Computed values

Formula & Space group & Case & Method & Remark & Theoretical smallest valence-to-conduction band gap at the same k-point [eV] & experimental value \\
\hline
chalcopyrite LiAlTe2 & - & - & GLLB-SC & - & 3.949 & - \\
ordered Na0.5Li0.5S & P3m1 & +1.5% biaxial strain in the (0001) plane, other dimensions held & HSE06@PBE & - & 2.317 & - \\
wurtzite LaN & P63mc & - & HSE06 hybrid DFT & - & 2.462 & - \\
BaSrSnTiO6 & Pmm2 & - & PBE0 & - & 5.665 & - \\
Mg5ZnO6 & Cmmm & at 2.5 GPa & r2SCAN meta-GGA & - & 4.821 & - \\
Si2GeO6 & C222 & +1.6% uniaxial strain along [100], other dimensions held & HSE06@PBE & - & 6.379 & - \\
BaCaZr2O6 & I-42m & on the lattice of BaSrZr2O6 & DFT (PBEsol) & - & 3.648 & - \\
Cd2ZnSSe2 & Cm & - & HSE06@PBE & - & 1.622 & - \\
BaTiCO & P3m1 & - & HSE06 hybrid DFT & - & 1.926 & - \\
zinc-blende AlAs & - & at 4 GPa & DFT (PBE) & - & 2.171 & AlAs (F-43m) at ambient pressure: smallest direct gap 3.02 eV (at room temperature) \\
YScO3 & P3m1 & - & HSE06 hybrid DFT & - & 5.826 & - \\
ZrSn3S8 & C2/m & +1% uniaxial strain along [010] & PBE0@PBE & - & 2.113 & - \\
In3P2As & Imm2 & +4.5% uniaxial strain along [100], other dimensions held & HSE06 hybrid DFT & - & 0.490 & - \\
TiSnSi2O8 & Immm & on the lattice of SnGeSi2O8 & PBE+U & - & 2.483 & - \\
Mg3SSeTe & P3m1 & -1% uniaxial strain along [11-20] & PBE+D3(BJ) & - & 1.192 & - \\
PbWO5 & Pm & - & HSE06@PBE & - & 2.296 & - \\
ZrPtS2Se2 & Pm & on the lattice of TiPtS2Se2 & GW (G0W0@PBE) & - & 0.978 & - \\
Cu2O & Pn-3m & - & HSE06+D3(BJ) & - & 2.111 & band gap 2.0 eV (cuprite) \\
cubic GaSb & - & - & r2SCAN meta-GGA & - & 0.387 & band gap 0.72 eV (zinc blende, 300 K, optical absorption) \\
ZnP4 & P41212 & +1.2% uniaxial strain along [100] & PBE0@PBE & - & 1.998 & - \\
PbFCl-type BaFI & - & - & PBEsol+D3(BJ) & - & 3.644 & - \\
LiNbO3 & R3m & - & GW (G0W0@PBE) & doubtful: differences from other cells or methods may come from unequal k-meshes, smearings or other settings & 5.361 & LiNbO3 (R3c): smallest direct gap 4.12 eV (optical absorption) \\
ordered Ga1.5In0.5O3 & Cm & at 7.5 GPa & HSE06@PBE & - & 3.713 & Ga1.5In0.5O3 (alloy, monoclinic beta-Ga2O3 type (dominant), C2/m): band gap 4.55 eV (film) \\
Hg2ZnTe3 & C2 & - & PBE0@PBE & - & 1.728 & - \\
rhombohedral WS2 & - & -1.5% biaxial strain in the (0001) plane & PBE+D3(BJ) & - & 2.159 & unstrained WS2 (3R, R3m): smallest direct gap 2.06 eV (77 K, A exciton transition energy, exciton binding not added) \\
CsMgI3 & P63/mmc & on the lattice of CsMnI3 & r²SCANh & - & 4.420 & unstrained CsMgI3 (CsNiCl3 type, P63/mmc): band gap 4.8 eV (approximate value) \\
ZnTe & F-43m & +3% biaxial strain in the (001) plane, other dimensions held & LDA (VWN) & - & 0.758 & unstrained ZnTe (cubic, F-43m): band gap 2.26 eV (300 K) \\
TiSi2O6 & C222 & - & rSCAN & - & 4.710 & - \\
GaSc2N3 & P3m1 & - & PBEsol0 & - & 3.932 & - \\
ZnIn2Se4 & I-4 & +2.25% biaxial strain in the (001) plane, other dimensions held & optB88-vdW & - & 0.946 & unstrained ZnIn2Se4 (thiogallate, I-4): smallest direct gap 1.82 eV (300 K, optical) \\
BiSb3Se2Te4 & - & sheet, -0.8% uniaxial strain in its plane, at right angles to a shortest lattice vector & HSE06 hybrid DFT & - & 1.310 & - \\
GaP & R-3m & - & DFT-LDA & - & 1.093 & GaP (F-43m): smallest direct gap 2.76 eV (E0 transition) \\